Compound & Symmetry & Functional & r2SCAN high-frequency relative permittivity & expt. \\
\hline
CaNb2O(P4O13)(P2O7) & C2/m & DFT (r2SCAN) & 2.84 & - \\
Bi4O4Se3 & Cm & DFT (r2SCAN) & 11.48 & - \\
Cd(OH)Cl & P63mc & DFT (r2SCAN) & 3.38 & - \\
AlInCu$_{2}$SeS$_{3}$ & P1, #1 & DFT (r2SCAN) & 7.28 & - \\
AlInTe$_{3}$ & Cc, #9 & DFT (r2SCAN) & 8.24 & - \\
Cd$_{5}$OS$_{4}$ & I$\bar{4}$, #82 & DFT (r2SCAN) & 5.71 & - \\
SnAl$_{2}$Ga$_{3}$Nd$_{3}$O$_{14}$ & P321, #150 & DFT (r2SCAN) & 3.64 & - \\
wurtzite ZnTe & P63mc & DFT (r2SCAN) & 7.64 & ZnTe (F-43m): electronic permittivity 7.28 \\